First-principles data

| formula | symmetry | case | functional | result | experimental value |
|---|---|---|---|---|---|
| Ba3HfZr2O9 | P-3m1 | - | evGW0@r²SCAN | calculated E_g^dir 5.322 eV | - |
| Ag3AuCsP2Rb | Cm | - | HSE06 | calculated E_g^dir 1.593 eV | - |
| CdPb5S6 | C2/m | - | r²SCAN0 | calculated E_g^dir 2.274 eV | - |
| Ba2BiNbO6 | C2/m | - | r²SCAN+rVV10 | calculated E_g^dir 2.364 eV | Ba2BiNbO6 (double perovskite, R-3): smallest direct gap 3.24 eV (film, UV-vis transmission and reflection) |
| CuInSe2 | P-4m2 | - | HSE06 | calculated E_g^dir 0.691 eV | CuInSe2 (I-42d): band gap 1.04 eV (298 K) |
| AlAs2Ga2InN2 | Pm | +3% isotropic strain within the (001) plane | MVS | calculated E_g^dir 0.871 eV | - |
| K3Na6As2P | Immm | -1.5% biaxial strain in the (010) plane | r²SCAN-L | calculated E_g^dir 1.181 eV | - |
| Cl2Cs2F4Se | I4/m | - | PBEsol | calculated E_g^dir 3.065 eV | - |
| ordered Cd0.4Hg0.6Te | R3m | -1% isotropic strain within the (0001) plane | HISS | calculated E_g^dir 0.763 eV; energy difference ΔE with respect to the unstrained lattice 1.832 meV per atom; average in-plane stress (σ_xx + σ_yy)/2 (tensile > 0) -0.853 GPa | - |
| Cl6InKRb2 | R-3 | lattice fixed to that of Cs2KInCl6 | HSE06 | calculated E_g^dir 5.140 eV | - |
| B2PSb | R3m | - | CAM-B3LYP | calculated E_g^dir 5.042 eV | - |
| As4Ge3 | P-43m | - | HSE06 | calculated E_g^dir 0.762 eV | - |
| In2NbO8Ta | P2 | +1.5% (010) biaxial strain, out-of-plane dimension fixed | HSE06 | calculated E_g^dir 4.988 eV | - |
| CdZnS2 | R3m | - | PBEsol+U | calculated E_g^dir 1.315 eV | - |
| Ga4P3As | P3m1 | +0.5% biaxial strain in the (11-20) plane | PBEsol+D3(BJ) | calculated E_g^dir 0.982 eV | - |
| MgZnO2 | P-4m2 | -1.5% biaxial strain in the (001) plane | MS2 | calculated E_g^dir 1.751 eV | MgZnO2 (alloy, P63mc): band gap 4.5 eV (film) |
| orthorhombic LaYO3 | Pnma | at 9 GPa | PBEsol | calculated E_g^dir 4.442 eV | - |
| MgO3Ti | R32 | lattice fixed to that of MgHfO3 | HSE06 | calculated E_g^dir 3.014 eV | unstrained MgO3Ti (geikielite, R-3): band gap 3.7 eV |
| hexagonal Ga2S3 | - | +2% isotropic strain within the (11-20) plane | HSE06 | calculated E_g^dir 2.849 eV | unstrained Ga2S3 (Cc): band gap 3.2 eV |
| Br3NaSn | Cmc2_1 | +0.5% isotropic strain within the (010) plane | HSE06 | calculated E_g^dir 3.188 eV | - |
| Cs2SrSnTe4 | I-42m | on the lattice of Rb2SrSnTe4 | HSE12s | calculated E_g^dir 2.123 eV | - |
| AlGa2N3 | Imm2 | - | r²SCAN0 | calculated E_g^dir 4.783 eV | AlGa2N3 (alloy, P63mc): band gap 4.09 eV (film, photoluminescence peak) |
| β-BeO | - | +1.2% isotropic strain within the (100) plane | r2SCAN | calculated E_g^dir 7.927 eV | unstrained BeO (P63mc): band gap 10.6 eV |
| monoclinic HfO2 | P2_1/c | - | AM05 | calculated E_g^dir 4.003 eV | smallest direct gap 5.61 eV (monoclinic, powder, 300 K, diffuse reflectance) |